Computed values

Task: estimate the r²SCAN result for Sc₅S₂ (space group C2/c).
Answer: B_0 76 GPa

Q: What does r2SCAN+U give for Fe₂WO₆ (space group Pbcn)?
A: The B_0 is 206 GPa.

Task: estimate the r²SCAN result for RhZn₇ (space group Fm3̄m).
Answer: B_0 124 GPa

Task: estimate the r²SCAN result for MoPd₈ (space group I4/mmm).
Answer: B_0 201 GPa

Task: estimate the r²SCAN result for Mn₃FeSi₄ (space group R3).
Answer: B_0 190 GPa

Q: What does r²SCAN give for BaThSb₂ (space group R3̄m)?
A: The B_0 is 48 GPa.

Task: estimate the GGA-PBEsol result for chalcopyrite AgGaTe₂.
Answer: B_0 49 GPa
In the lab, it shows a bulk modulus of 41.2 GPa (by x-ray diffraction under pressure, on a powder).

Q: What does r²SCAN give for ZrIr2 (space group Fd-3m)?
A: The B_0 is 266 GPa.

Q: What does GGA-PBEsol give for AuGa (space group Pnma)?
A: The B_0 is 108 GPa.

Q: What does r2SCAN+U give for Ruddlesden-Popper Ca₄Ti₃O₁₀?
A: The B_0 is 168 GPa.

Task: estimate the r2SCAN+rVV10 result for SeF₆ (space group R3̄).
Answer: B_0 13 GPa

Q: What does r²SCAN give for Ti2Mn4Al3 (space group P-3m1)?
A: The B_0 is 91 GPa.